When ruthenium metal is calculated with LDA, the lowest optical phonon at the zone centre (negative if imaginary) is 203.5 cm⁻¹. When triclinic AgYNa2I5Br [P1] is calculated with HSE06, the theoretical band gap is 4.14 eV. When hexagonal Cu5Ta [P-62m] is calculated with PBEsol, the volume is 12.4 Å³/atom. We ran HISS on cubic VTl3Se4 [I-43m] (+1.5% biaxial strain in the (111) plane) and found that its theoretical band gap is 2.60 eV. When rhombohedral TlS3Cl [R3m] is calculated with B3PW91, the theoretical band gap is 3.15 eV. We ran LDA on monoclinic SnSrTe2 [Cm] and found that its energy of formation is -0.99 eV/atom. When orthorhombic ZnPtBa2 [Amm2] is calculated with PBEsol, the density of states within about 0.2 eV of the Fermi level is 0.744 states/eV per atom, the mean Fermi velocity is 3.601 10⁵ m/s, the shear modulus (Hill average) is 12.04 GPa, the Young's modulus (Hill average) is 30.94 GPa, the Drude plasma energy (mean over directions) is 3.223 eV and the resistivity times mean free path, ρλ (mean over directions) is 21.09 10⁻¹⁶ Ω m². When trigonal CdSbAs [P3m1] is calculated with rev-vdW-DF2, the elastic constant C13 is 30.40 GPa, the elastic constant C33 is 55.01 GPa, the elastic constant C44 is 22.34 GPa, the Poisson's ratio (Hill average) is 0.293, the longitudinal speed of sound in a polycrystal is 3.125 km/s and the transverse speed of sound in a polycrystal is 1.691 km/s. When monoclinic SnCdSr4P2As2 [Pm] is calculated with HSE06, the mean electron mass is 0.33 m_e. When orthorhombic Zn2MgSSe2 [Cmc2_1] is calculated with HISS, the mean electron mass is 0.19 m_e. We ran LDA on orthorhombic Hf2PbCaO6 [Imm2] and found that its energy of formation is -3.36 eV/atom. We ran rVV10 on PtNO2F6 [Cmmm] (at 6 GPa) (remark: without LO-TO splitting) and found that its top optical phonon is 2323 cm-1. When rhombohedral ordered Si0.1Ge0.9 [R3m] is calculated with PBEsol (remark: doubtful: the gap is so narrow that the bands may be crossed or inverted), the theoretical band gap is 0.13 eV. We ran r²SCAN0 on tetragonal ordered Cd0.4Zn0.6O [I-4m2] and found that its theoretical smallest direct gap is 2.532 eV. When Cd0.4Zn0.6O (alloy, wurtzite, P63mc) is measured, the optical gap is 2.95 eV (direct, electrodeposited polycrystalline film, optical transmission). When tetragonal Ag2TeI4 [I4/m] is calculated with HSE06, the volume is 39.8 Å³/atom. We ran r2SCAN on monoclinic Pt5Rh [C2/m] (+2.4% uniaxial strain along [100]) (remark: without LO-TO splitting) and found that its top optical phonon is 202 cm-1. We ran HISS on orthorhombic GaCuSTe [I2_12_12_1] and found that its mean electron mass is 0.19 m_e. When orthorhombic Ni2AuLa2 [Immm] is calculated with r²SCAN+rVV10, the energy of formation is -0.46 eV/atom. We ran r2SCAN on Au2B2STe2Se [C2] (remark: doubtful) and found that its hole mass (harmonic mean over directions) is 0.465 m_e. When cubic InNb6Ta [Pm-3] is calculated with AM05+SOC, the theoretical band gap is 0.00 eV. When tetragonal titanium orthosilicate [I-4] (+2% biaxial strain in the (001) plane) is calculated with PBEsol, the strain normal to the (001) plane is -3.043 %. We ran r2SCAN on trigonal V6N [P-31m] and found that its density is 6.127 g/cm³, its mean distance to the nearest neighbour is 1.967 Å, its lattice constant a is 4.654 Å, its lattice constant c is 4.619 Å and its mean distance from the V site to its first shell of neighbours is 1.967 Å. We ran HSE06 on rhombohedral ordered Sc0.25Al0.75N [R3m] and found that its theoretical band gap is 4.17 eV. When orthorhombic diarsenic trisulfide [Pnma] is calculated with HSE06+D3(BJ), the theoretical band gap is 1.83 eV. When As2S3 (amorphous) is measured, the optical gap is 2.34 eV (optical absorption). When rhombohedral PSeCl [R3m] is calculated with MGGAC, the theoretical smallest direct gap is 1.554 eV. We ran GFN1-xTB (tight binding) on skippenite (Bi2Se2Te) [R-3m] (remark: without LO-TO splitting) and found that its top optical phonon is 208 cm-1. In experiments on it, the highest zone-centre phonon is 159 cm⁻¹ (rhombohedral tetradymite-type, 300 K, polarised micro-Raman). We ran SevenNet-l3i5 (machine-learned potential) on trigonal W5Nb [P-3m1] and found that its elastic constant C44 is 79.13 GPa, its Poisson's ratio (Hill average) is 0.379, its longitudinal speed of sound in a polycrystal is 4.837 km/s, its transverse speed of sound in a polycrystal is 2.139 km/s and its elastic Debye temperature is 282.8 K. When trigonal Al6As5N [P31m] is calculated with PBEsol, the volume is 20.1 Å³/atom. When trigonal Sb3AlN3P [P3m1] is calculated with SevenNet-0 (machine-learned potential) (remark: doubtful: it relaxed to a cell whose proportions differ from the given one's by over 8%; without LO-TO splitting), the top optical phonon is 563 cm-1. We ran HSE06 on tetragonal WTa4 [I4/m] and found that its theoretical band gap is 0.00 eV. We ran r2SCAN on cubic In2Co6CN [Fm-3m] and found that its energy of formation is 0.01 eV/atom. When AlIn3NP3 [Cm] is calculated with PBEsol, the energy of formation is -0.24 eV/atom.